First-principles data

MgZnSSe (P6_3mc, #186) was studied in vdW-DF-C09, where its average volume per atom equals 23.1 Å^3/atom. Within DFT (PBEsol), RhCo3Ni2Ga6 (I4/mmm, #139) (+3% equibiaxial strain in (110), other strain components zero) is found to have a calculated electronic band gap of 0.00 eV. Within rev-vdW-DF2, HfSn2S5Se (Cm, #8) (1 GPa) is found to have an average volume per atom of 22.7 Å^3/atom. WV4C5 (P3m1) was studied in RPA@r2SCAN, where its E_f equals 0.05 eV atom⁻¹. Within DFT-LDA, GeBi2Se2Te2 (R-3m, #166) (2 GPa) is found to have an average volume per atom of 26.2 Å^3/atom. Within DFT (PBEsol), TaCo2 (Fd-3m, #227) is found to have a N(E) within ~0.2 eV of EF of 1.410 states/eV per atom, a spin polarization near EF of -14.97 % and a highest spin magnetic moment among all atomic sites of 0.283 μ_B. Zn2SiO4 (I-42d, #122) (under uniaxial strain of -2% in the [001] direction) was studied in DFT (PBEsol), where its electron effective mass equals 0.33 m_0. AgMnSe2 (R3m, #160) was studied in DFT (PBEsol), where its calculated electronic band gap equals 0.00 eV. Within DFT (PBEsol), InAl5SbAs5 (P3m1, #156) is found to have a calculated electronic band gap of 0.51 eV. Within r2SCAN+SOC, Lu2AlSi2 (Immm, #71) is found to have a N(E) within ~0.2 eV of EF of 0.418 states/eV per atom. Within HSE06 hybrid DFT, CuGeSiP3 (Cm, #8) is found to have a N(E) within ~0.4 eV of EF of 0.070 states/eV per atom. InSnSb (I4mm, #107) was studied in RPA@r2SCAN (remark: doubtful: it includes the strain energy of another functional's geometry), where its E_f equals 0.10 eV atom⁻¹. Within DFT (PBEsol), In2S (C2/m) is found to have a mass per unit volume of 5.819 g cm⁻³, a mean NN distance of 2.670 angstrom, a unit-cell parameter a of 13.01 angstrom, a cell length b of 3.845 angstrom, a c lattice constant of 6.126 angstrom and a conventional-cell β of 103.0 deg. Experimentally, In2S (phase not stated) has a density of 5.87 g/cm³. NbZrW2C4 (P2/m, #10) was studied in DFT (PBEsol), where its average volume per atom equals 10.9 Å^3/atom. Sc3GaO (Pm-3m, #221) was studied in DFT (PBEsol), where its lowest zone-center optical phonon frequency (negative if imaginary) equals 148.5 cm^-1. stannite-type Cu2ZnGeS4 (under uniaxial strain of +3% in the [001] direction) was studied in r2SCAN meta-GGA, where its onset energy of strong light absorption (abs. coeff. 10/μm) equals 1.924 eV, its reflectance (589 nm) equals 26.85 %, its real part of the complex refractive index at 589 nm equals 3.027, its extinction coefficient at 589 nm equals 0.579, its real part of the complex refractive index at 193 nm equals 2.528 and its extinction coefficient at 193 nm equals 1.522. As measured, unstrained Cu2ZnGeS4 (I-4) has a refractive index of 2.65 (at 886 nm, variable-angle spectroscopic ellipsometry).